Calculated properties

crystal, symmetry, method, remark, calculated bandgap energy [eV], experiment
SrIn2As2, P63/mmc, r2SCAN+rVV10, -, 0.10, -
Tl2ThF6, P-62m, HSE06 hybrid DFT, -, 4.84, -
MgRhB, P-62m, DFT (PBE), -, 0.00, -
CaCd2P2, P-3m1, HSE06 hybrid DFT, -, 1.60, "band gap = 1.58 eV (powder, photoluminescence)"
GeB2O3F2, P31m, HSE06 hybrid DFT, -, 6.59, -
K3TaS4, I-43m, HSEsol, -, 3.43, -
Sm4Fe3GeO12, P-1, HSE06 hybrid DFT, 4f levels left out, 1.87, -
CuZn2GaSe4, P-42m, r2SCANh, -, 1.41, -